Calculations on intermetallic Nb2WMo2 in C2/m, No. 12 (+2.4% [010] uniaxial strain) with PW91 yield a near-Fermi-level density of states (DOS, window half-width ≈ 0.2 eV) of 0.540 states/eV per atom. With GGA-PBEsol, we obtain for Hf2P2S in P-3m1, No. 164 an average volume per atom of 17.6 Å³ per atom. Calculations on Sc2Ge3S6 in R3m, No. 160 with rev-vdW-DF2 yield a near-Fermi-level density of states (DOS, window half-width ≈ 0.4 eV) of 0.187 states/eV per atom. With PBE+D3(BJ), we obtain for TiSn3Se8 (titanium tin selenide) in P2/m, No. 10 a near-Fermi-level density of states (DOS, window half-width ≈ 0.4 eV) of 0.372 states/eV per atom. With HSE, we obtain for B2NP in Pmm2, No. 25 (pressure: 1.5 GPa) a calculated E_gap of 0.69 eV. With PET-MAD-S 1.6 (machine-learned potential), we obtain for delta1-MoN (remark: doubtful: it includes the strain energy of another functional's geometry) a heat of formation of -0.44 eV/atom. Experimentally, MoN (phase not stated) has a formation enthalpy of -17 kcal/mol, or -0.369 eV/atom. With GGA-PBEsol, we obtain for TiZr2NbSi4 (titanium zirconium niobium silicide) in Pmmm, No. 47 (under biaxial strain of +1.2% in the (001) plane) a largest Si–ligand distance in the first coordination shell of 3.052 angstrom and a strain component in the direction normal to (001) of -1.167 %. With r2SCAN+SOC, we obtain for hcp Cd in P63/mmc a near-Fermi-level density of states (DOS, window half-width ≈ 0.2 eV) of 0.202 states/eV per atom and an average vF of 14.94 10⁵ m/s. With EAM (force field), we obtain for Al2Cu in I4/mmm (at 9 GPa) an average volume per atom of 12.8 Å³ per atom. When Al2Cu (I4/mcm) at ambient pressure is measured, the volume is 14.96 Å³/atom (diffraction). Calculations on In2PAs in P3m1, No. 156 with PBE+D4 yield a lowest ω_opt(Γ) (< 0 if imaginary) of 41.39 cm⁻¹. Calculations on a sheet of NbWS4 (+1% uniaxial strain in its plane, at right angles to a shortest lattice vector) with LDA yield a near-Fermi-level density of states (DOS, window half-width ≈ 0.2 eV) of 0.458 states/eV per atom. With PET-OMat-S (machine-learned potential), we obtain for Cd3Hg3SeTe5 in Cm, No. 8 a heat of formation of -0.31 eV/atom. Calculations on rutile MoO2 in P42/mnm, No. 136 with GGA-PBEsol yield an average volume per atom of 11.2 Å³ per atom. When MoO2 (P42/mnm) is measured, the volume is 11.02 Å³/atom (diffraction). Calculations on YReSi in P4/nmm with PET-OMat-S (machine-learned potential) yield a heat of formation of -0.50 eV/atom. Calculations on ZnRh in Pm-3m with LDA yield a K0 of 224 GPa. Calculations on CuVAsO6 in Cc with r2SCAN+rVV10 (remark: doubtful: so small a gap may close between the k-points) yield a calculated E_gap of 0.02 eV. Calculations on LiH4BiO4 in P2/m, No. 10 with PBE+D3(BJ) yield an average volume per atom of 9.8 Å³ per atom. Calculations on RuCoNiGe6 in C2/m with GGA-PBEsol yield a near-Fermi-level density of states (DOS, window half-width ≈ 0.4 eV) of 0.451 states/eV per atom and a configurational energy (Imm2 ordering taken as zero) of 0.182 meV atom⁻¹. With GGA-PBE, we obtain for TiSO5 in Pnma (+1.5% shear strain between [100] and [001]) (remark: doubtful) a hole effective mass (harmonic mean over directions) of 1.640 m_0. With GGA-PBEsol, we obtain for K2S in P63/mmc an average volume per atom of 27.7 Å³ per atom. In experiments on K2S (Fm-3m), the volume is 33.65 Å³/atom (diffraction). Calculations on Tl2Ge2Cl3Br3 in P-4m2, No. 115 (pressure: 0.5 GPa) with HSE06@PBE yield a calculated E_gap of 0.58 eV. With GGA-PBEsol, we obtain for ZrSiO4 in Pmc21, No. 26 a calculated E_gap of 4.48 eV. In the lab, ZrSiO4 (I41/amd) shows a band gap of 7.1 eV (estimate from synchrotron-excited luminescence spectra). Calculations on PdNiSi2 (palladium nickel silicide) in P21/m, No. 11 with GGA-PBE yield an average volume per atom of 13.7 Å³ per atom. With GGA-PBEsol, we obtain for layered α-LiAlO2 (under biaxial strain of +2.4% in the (0001) plane) a calculated min. direct gap of 5.841 eV. Calculations on intermetallic NaHg3 in Pm-3m, No. 221 (cell parameters taken from NaPb3) with GGA-PBEsol yield a mean distance to the closest neighbouring atom of 3.430 angstrom and a mean bond length between the Hg site and its 12 nearest neighbours of 3.430 angstrom. Calculations on PbGeSTe in R3m, No. 160 with GGA-PBEsol yield a heat of formation of -0.29 eV/atom. Calculations on TaAgO3 (tantalum silver oxide) in Fd-3m, No. 227 (cell parameters taken from RuAgO3) with LDA yield a mean distance to the closest neighbouring atom of 2.019 angstrom and a mean bond length between the Ta site and its 6 nearest neighbours of 1.916 angstrom. Calculations on BaSi2 (barium silicide) in I4/mmm, No. 139 with LDA yield a near-Fermi-level density of states (DOS, window half-width ≈ 0.2 eV) of 0.396 states/eV per atom and an average vF of 8.324 10⁵ m/s. With GGA-PBEsol, we obtain for theta-Al2O3 (+1.6% biaxial strain parallel to (001), zero out-of-plane strain) a hole effective mass (harmonic mean over directions) of 4.575 m_0, an elastic strain energy of 6.527 meV atom⁻¹ and an average in-plane normal stress (+ tensile, − compressive) of 6.840 GPa. With GGA-PBEsol, we obtain for Hf4CP4 in I4/mmm, No. 139 (under biaxial strain of -3.6% in the (001) plane) a strain component in the direction normal to (001) of 4.458 %. With LDA, we obtain for Rb2VNbO6 (rubidium vanadium niobium oxide) in Fm-3m, No. 225 (remark: doubtful) a conduction-band effective mass of 0.35 m_0. With r²SCAN, we obtain for a sheet of NiCl2 (+2.4% biaxial strain in its plane) a lowest ω_opt(Γ) (< 0 if imaginary) of 165.8 cm⁻¹.